First-principles data

## Ba2Cu3O4Cl2 (space group I4/mmm)
r2SCAN0 results
calculated min. direct gap: 4.80 eV

## beta-Ga2Se3 (space group Cc), on the r2SCAN structure
HSE06 with spin-orbit coupling results
calculated min. direct gap: 2.05 eV
lab value: band gap 2.28 eV (optical absorption edge)

## Hg2SO4 (space group P2/c, #13)
rVV10 results
calculated min. direct gap: 2.34 eV

## delta-PbCsI3 (space group Pnma, #62)
r2SCAN0 results
calculated min. direct gap: 4.19 eV

## wolframite-type MgWO4 (space group P2/c), on the r2SCAN structure
an optimally tuned hybrid with spin-orbit coupling results
calculated min. direct gap: 5.60 eV
lab value: band gap 4.95 eV (77 K, excitation threshold of thermally stimulated luminescence)

## pyrochlore Zr2Nd2O7
vdW-DF-cx results
remark: 4f levels left out
calculated min. direct gap: 3.50 eV

## Zn2CaP2 (space group P-3m1, #164), structure relaxed at the r²SCAN level
r2SCANh results
calculated min. direct gap: 1.97 eV

## La4Cu6MnS10 (space group P-1)
HSE06+D3 results
remark: D3 may have made this false
calculated min. direct gap: 2.49 eV

## In2HgS4 thiospinel
PBE0 results
calculated min. direct gap: 2.37 eV
lab value: smallest direct gap 1.75 eV (optical reflection)

## defect chalcopyrite CdIn2Te4 (space group I-4)
r2SCAN0 results
calculated min. direct gap: 2.61 eV
lab value: smallest direct gap 1.25 eV (293 K, unpolarized, optical absorption)

## delafossite InAgO2 (space group R-3m, #166), structure relaxed at the r²SCAN level
G₀W₀@r2SCAN results
calculated min. direct gap: 2.73 eV
lab value: smallest direct gap 3.0 eV (3-layer polytype, powder, diffuse reflectance)

## tetragonal PtS
HSE06+D3 results
calculated min. direct gap: 1.91 eV
lab value: band gap 0.64 eV (tetragonal, B17, polycrystal, thermal gap, p-type)